{"formula": "hexagonal Sr2NiCu", "sg": "P63/mmc", "case": "(10-10) surface plane, thickness t = 10.8 Å", "xc": "DFT-PBEsol", "work function [eV]": 2.99}
{"formula": "CaPd2NiGa4", "sg": "R-3m", "case": "(10-10) surface, 4.8 Å film", "xc": "DFT-PBEsol", "work function [eV]": 4.13}
{"formula": "tetragonal La4CoTe2", "sg": "I4/mmm", "case": "(100) surface plane, thickness t = 12.1 Å", "xc": "DFT-HSE06", "work function [eV]": 2.51}
{"formula": "LaAg2Zn", "case": "(11-20) slab, ~11 Å thick, indexed on the ordered crystal's axes, outermost Ag replaced by Li", "xc": "DFT-HSE06", "work function [eV]": 3.12}
{"formula": "tetragonal Co5Ga4Al", "sg": "P4/mmm", "case": "(110) surface plane, thickness t = 8.0 Å", "xc": "HSEsol", "work function [eV]": 4.88}
{"formula": "tetragonal Ta8Pd", "sg": "I4/mmm", "case": "(100) surface plane, thickness t = 14.4 Å", "xc": "DFT (LDA)", "work function [eV]": 3.51}
{"formula": "hcp cobalt", "case": "(0001) surface plane, thickness t = 13.9 Å", "xc": "DFT-r2SCAN", "work function [eV]": 4.98, "lab value": "work function = 5.1 eV (hcp, (0001) face, 300 K, photoemission)"}
{"formula": "TiNiAl2", "case": "(001) film, about 12 Å thick (on the ordered crystal's own axes), with Ge for the outermost Al", "xc": "DFT-r2SCAN", "work function [eV]": 4.84}
{"formula": "La5P4As", "case": "(001) film, about 11 Å thick ({110} on the underlying cubic axes), with Ce for the outermost La", "xc": "vdW-DF-cx+U", "work function [eV]": 3.47}
{"formula": "TaMoN2", "sg": "P-3m1", "case": "(11-20) surface, 8.6 Å film", "xc": "mBEEF", "work function [eV]": 3.61}
{"formula": "rhombohedral Ag6Cu", "sg": "R-3", "case": "(10-11) surface plane, thickness t = 14.2 Å", "xc": "DFT-r2SCAN", "work function [eV]": 4.12}
{"formula": "Ba3Cu2Si4", "sg": "C2/m", "case": "(110) surface, 7.7 Å film", "xc": "r²SCAN+SOC", "work function [eV]": 2.93}
{"formula": "tetragonal Pd5SnSe2", "sg": "I4/mmm", "case": "two-dimensional crystal, 1 ML", "xc": "rVV10", "work function [eV]": 4.96}
{"formula": "tetragonal Hf4NbN5", "sg": "I4/m", "case": "(001) surface plane, thickness t = 4.5 Å", "xc": "DFT-r2SCAN", "work function [eV]": 2.70}
{"formula": "tetragonal Pt2Ni", "sg": "I4/mmm", "case": "(100) surface plane, thickness t = 8.1 Å", "xc": "DFT-PBEsol", "work function [eV]": 5.32}
{"formula": "rhombohedral LaYBiTe", "sg": "R3m", "case": "(11-20) surface plane, thickness t = 4.5 Å", "xc": "DFT-PBEsol", "work function [eV]": 3.20}